{"formula": "Mg3Pt2Al4", "sg": "C2/m", "case": "on the lattice of Mg3Pt2Ga4", "xc": "r²SCAN", "average nearest-neighbour interatomic distance [Å]": 2.575, "average Al-site bond length (10 nearest neighbors) [Å]": 2.822}
{"formula": "RhCo3", "sg": "Imm2", "xc": "PET-OMat-S (machine-learned potential)", "cell volume per atom [A^3/atom]": 11.8}
{"formula": "Tl2Te", "sg": "P-3m1", "case": "+4.5% biaxial strain in the (0001) plane", "expt.": "unstrained Tl2Te (C2/c): volume 32.68 Å³/atom (293 K, diffraction)", "xc": "r²SCAN", "cell volume per atom [A^3/atom]": 37.1}
{"formula": "WPbF6", "sg": "#87", "xc": "DFT-LDA", "remark": "doubtful: it includes the strain energy of another functional's geometry", "formation enthalpy [eV atom⁻¹]": -2.41}
{"formula": "CuCl2", "sg": "P21/c", "xc": "optPBE-vdW", "B0 [GPa]": 21}
{"formula": "Sc4RhCo2Mg", "sg": "R-3m", "case": "on the lattice of Sc4RhCo2Zn", "xc": "HSE", "calculated band gap [eV]": 0.00}
{"formula": "Ga2FeHf6", "sg": "#189", "case": "at a pressure of 8 GPa", "xc": "PBEsol+DMFT", "largest screened d-shell local moment in the paramagnetic phase [μB]": 0.195, "largest instantaneous d-shell magnetic moment [μB]": 1.712, "mass enhancement m*/m": 1.040}
{"formula": "VSiCSn", "sg": "#25", "xc": "PET-OMat-S (machine-learned potential)", "formation enthalpy [eV atom⁻¹]": 0.78}
{"formula": "CaAg2I4", "sg": "#12", "xc": "GGA-PBEsol", "Debye characteristic temperature from elastic data [K]": 101.3}
{"formula": "2H-plumbous iodide", "xc": "rev-vdW-DF2", "softest optical mode frequency at q = 0 (negative if unstable) [1/cm]": 59.88}
{"formula": "CdNaI3", "sg": "#148", "case": "+2% isotropic strain within the (0001) plane", "xc": "GGA-PBEsol", "calculated band gap [eV]": 2.22}
{"formula": "Ga2TeSe4", "sg": "#87", "xc": "HSE", "cell volume per atom [A^3/atom]": 27.1}
{"formula": "sodium carbodiimide", "sg": "#12", "case": "+1% isotropic strain within the (001) plane", "xc": "TASK", "remark": "doubtful: the differences between the cells may be largely numerical noise or rounding", "calculated min. direct gap [eV]": 5.897}
{"formula": "La2GeBr2", "sg": "P-3m1", "xc": "rev-vdW-DF2+SOC", "average electron effective mass [m_e]": 0.30}
{"formula": "ordered ScTe0.5S0.5", "sg": "#123", "case": "cell parameters taken from Sc2TeSe", "xc": "r²SCAN", "c13 [GPa]": 19.21, "c33 [GPa]": 154.3, "c44 [GPa]": 20.18, "isotropic Poisson ratio (VRH)": 0.272, "aggregate compressional wave velocity VP [km/s]": 4.944, "shear sound speed (polycrystalline) [km/s]": 2.765}
{"formula": "Ru2Co7Y3", "sg": "#166", "xc": "MACE-MPA-0 (machine-learned potential)", "formation enthalpy [eV atom⁻¹]": -0.14}
{"formula": "ZnFe2Si", "sg": "#123", "xc": "PBEsol+SOC", "electronic density of states near the Fermi level (within about 0.2 eV) [states/eV per atom]": 0.892, "maximum local spin moment [μB]": 0.711, "maximum absolute site-resolved orbital moment m_orb [μB]": 0.033}
{"formula": "dizirconium silicide", "sg": "#140", "expt.": "a = 6.612, c = 5.294 Å (diffraction), density 6.04 g/cm³ (Al2Cu type)", "xc": "r²SCAN", "lattice constant a [Å]": 6.628, "c [Å]": 5.299, "D_calc [g/cm³]": 6.007, "average nearest-neighbour interatomic distance [Å]": 2.768, "minimum nearest-neighbour distance for Zr [Å]": 2.828}
{"formula": "Mo3Ta", "sg": "#225", "xc": "SCAN", "calculated band gap [eV]": 0.00}
{"formula": "Ni5PdPt", "sg": "#44", "case": "cell parameters taken from CoPdNi5", "xc": "r²SCAN", "net magnetic moment μ [μB/atom]": 0.62}
{"formula": "In2Ir", "sg": "#225", "case": "cell parameters taken from IrPb2", "xc": "BEEF-vdW", "B0 [GPa]": 40}
{"formula": "Ti2ZrCr2CO4", "sg": "#44", "case": "cell parameters taken from Cr2ZrTi2CN4", "xc": "r²SCAN", "remark": "doubtful", "average nearest-neighbour interatomic distance [Å]": 2.116, "average O-site bond length (6 nearest neighbors) [Å]": 2.178}
{"formula": "SnTi2Ba2O8", "sg": "#12", "xc": "GGA-PBEsol", "remark": "doubtful", "average electron effective mass [m_e]": 2.50}
{"formula": "Sn8GePb7", "sg": "P-4", "case": "at 1 GPa", "xc": "MS1", "electronic density of states near the Fermi level (within about 0.4 eV) [states/eV per atom]": 0.183}